Simulation summary

When the (10$\bar{1}$0) facet of hcp Cu (6.6 Å thick film) is calculated with LDA, the work function is 4.98 eV. Measurements on Cu (phase not stated) find a work function of 4.65 eV (clean surface in vacuum).
We ran rev-vdW-DF2 on a 2D form of MoSeTe (P3m1, #156) (4L) (remark: doubtful) and found that its work function is 4.38 eV.
We ran LDA on a 2D form of PbO-type FeTe (4L) and found that its work function is 4.41 eV. Experimentally, FeTe (P4/nmm) has a work function of 4.43 eV (film, 10 layers, (001) face, UPS).
When Cl substituting for Se (site 3 of 4) in a sheet of Sb3GaSe4Te2 (1 in 8) is calculated with r2SCAN (remark: doubtful), the work function is 4.42 eV.
When the (0 0 1) facet of Ti$_{2}$NbN$_{3}$ (Immm, #71) (18.2 Å thick film) is calculated with PBEsol, the work function is 3.48 eV.
When a 2D form of HfSeTe (Cm, #8) (1-layer slab) is calculated with PBE+D3(BJ), the work function is 4.78 eV.
We ran PBE on the (110) surface of CrSi2 (I4/mmm) (10.8 Å film) (remark: doubtful) and found that its work function is 4.22 eV. In experiments on CrSi2 (C40, P6222), the work function is 3.9 eV.
We ran PBEsol on a Sn-for-Sb substitution ($\mathrm{Sn_{Sb}}$) in a sheet of Bi$_{2}$Sb$_{2}$SeTe$_{5}$ (on 1 of 4 sublattice sites) (remark: doubtful) and found that its work function is 4.98 eV.
When the (0 0 1) facet of W$_{2}$Mo (Fmmm, #69) (6.7 Å thick film) is calculated with PBEsol, the work function is 4.97 eV.
We ran PBE on the (0 0 1) facet of orthorhombic Ti$_{3}$Sn (7.0 Å thick film) and found that its work function is 4.22 eV.
When the (0 1 0) facet of ZrRuSi$_{2}$ (Pmc2$_{1}$, #26) (21.2 Å thick film) is calculated with PBE, the work function is 2.94 eV.
When the (0 1 0) facet of Pb$_{3}$GeSn$_{2}$ (Imm2, #44) (7.0 Å thick film) is calculated with PBEsol, the work function is 4.50 eV.
We ran r2SCAN on the (1 1 0) facet of VCoSi (F$\bar{4}$3m, #216) (7.6 Å thick film) and found that its work function is 4.44 eV.
When a 2D form of TaMoSe$_{2}$S$_{2}$ (Cm, #8) (2L) is calculated with LDA (remark: doubtful), the work function is 5.71 eV.
When the (001) surface of rock-salt TiC (Fm-3m) (10.7 Å film) is calculated with PBEsol, the work function is 4.69 eV. Measurements on it find a work function of 3.8 eV ((001) face, experiment quoted from Oshima et al.).
We ran r2SCAN on a P-for-C substitution ($\mathrm{P_{C}}$) (site 1 of 3) in a sheet of PbSi$_{3}$C$_{3}$Sn (x_P = 16.7%) (remark: doubtful) and found that its work function is 4.12 eV.